DFT results

crystal & space group & case & method & volume [Å³/atom] & measured \\
\hline
Cd$_{3}$Ti & Fm$\bar{3}$m, cubic & at 8 GPa & PET-MAD-S 1.6 (machine-learned potential) & 17.9 & - \\
BaCdAsF & P4/nmm, tetragonal & +3% uniaxial strain along [001] & r2SCAN & 24.0 & - \\
NaClF2 & R-3m & - & PBE+SOC & 16.7 & - \\
LuNi$_{2}$B$_{2}$C & I4/mmm, tetragonal & - & PBEsol & 10.3 & - \\
KNbSe$_{2}$ & P6$_{3}$/mmc, hexagonal & -1% biaxial strain in the (0001) plane & PET-OMAD-S (machine-learned potential) & 21.8 & unstrained KNbSe2 (P63/mmc): volume 22.34 Å³/atom (diffraction) \\
MoSTe & R3m, rhombohedral & - & r²SCAN+D3(BJ) & 21.1 & - \\
ordered InAs$_{0.75}$Sb$_{0.25}$ & Cm, monoclinic & +1% biaxial strain in the (001) plane & LDA & 29.6 & - \\
In$_{3}$PSb$_{2}$ & I$\bar{4}$m2, tetragonal & +1% biaxial strain in the (001) plane & PBE & 33.2 & - \\
ordered Ga$_{0.5}$Al$_{0.5}$N & R$\bar{3}$m, rhombohedral & -2% biaxial strain in the (0001) plane & PBEsol & 8.5 & - \\
Nb$_{2}$Cr$_{2}$CN & P4mm, tetragonal & +3% uniaxial strain along [100] & PBE & 11.5 & - \\
Au$_{2}$CuSn$_{3}$ & C2/m, monoclinic & +1% uniaxial strain along [010] & PBEsol & 21.1 & - \\
Ba$_{4}$Bi$_{2}$PN & Amm2, orthorhombic & - & PBE & 36.1 & - \\
cubic Na$_{3}$Sb & - & - & r2SCAN & 25.9 & Na3Sb (P63/mmc): volume 29.48 Å³/atom (diffraction) \\
zinc-blende HfC & - & - & r2SCAN & 15.8 & - \\
MgTiN$_{2}$ & P3m1, trigonal & at 12 GPa & PET-OMAD-S (machine-learned potential) & 10.6 & - \\
Sr$_{2}$ZrPbO$_{6}$ & Pmm2, orthorhombic & - & SevenNet-0+D3(BJ) (machine-learned potential) & 15.1 & - \\
ordered Mg$_{0.25}$Zn$_{0.75}$O & Pm, monoclinic & - & rigid-ion Morse (force field) & 11.8 & - \\
TaWCrC & P$\bar{3}$m1, trigonal & +1.2% uniaxial strain along [0001] & optB88-vdW & 13.2 & - \\
D022 HfAl3 & I4/mmm & - & PBE & 17.4 & - \\
PbCdSe$_{2}$ & P4/mmm, tetragonal & at 1.5 GPa & BLYP & 28.1 & - \\
rock-salt SrSe & Fm$\bar{3}$m, cubic & +2.4% uniaxial strain along [001] & PBEsol & 30.3 & unstrained SrSe (Fm-3m): volume 30.23 Å³/atom (diffraction) \\
Pb$_{2}$ZrVS$_{6}$ & P$\bar{3}$m1, trigonal & - & PBE & 24.6 & - \\
monoclinic NaOH & - & - & r2SCAN & 10.2 & volume 10.98 Å³/atom (diffraction) \\
Ti$_{4}$CrFe$_{2}$Co & R3m, rhombohedral & - & PBE & 13.1 & - \\